DFT results

## KBaMo6Te6 (space group No. 174)
optPBE-vdW results
cell volume per atom: 27.0 Å^3/atom

## Na2LaInSe4 (space group P2/m)
DFT (r2SCAN) results
electron effective mass: 0.17 mₑ

## FeNiF6 (space group R-3)
DFT-PBEsol results
electronic DOS in a window of about ±0.2 eV centered on the Fermi energy: 0.229 states/eV per atom
spin polarisation of the electronic states near the Fermi level: 66.41 %
largest local spin magnetic moment μ_spin: 3.491 μB

## AlMn (space group P4/mmm)
MS2 results
remark: not the ground state
total magnetic moment per atom: 0.00 Bohr magnetons per atom

## Ir3NiSi2 (space group I-42d)
DFT (r2SCAN) results
cell volume per atom: 14.2 Å^3/atom

## Cu7Cd (space group No. 225), [001] axis strained uniaxially by +1.5%
LAK results
calculated band-gap energy: 0.00 eV

## CdCu3O4 (space group No. 166)
SevenNet-l3i5 (machine-learned potential) results
formation energy: -0.51 eV per atom

## AgAuCdSiS4 (space group No. 82)
r2SCAN0 results
cell volume per atom: 21.9 Å^3/atom

## LiTaO3 (space group No. 221)
DFT (r2SCAN) results
cell volume per atom: 12.1 Å^3/atom
experiment: LiTaO3 (R3c): volume = 10.56 Å³/atom (diffraction)

## Co2B (space group No. 140)
hybrid DFT (HSE06) results
transverse wave speed cT in a polycrystalline solid: 3.941 km/s
Debye temperature from elastic wave velocities: 637.2 K

## ZnHfO3 (space group Pnma)
DFT (r2SCAN) results
calculated band-gap energy: 3.67 eV

## TaNb2Se6H3 (space group Cc)
r2SCAN+D3(BJ) results
energy per atom referenced to the Cm-ordered phase with 67% unlike pairs: 0.000 meV atom⁻¹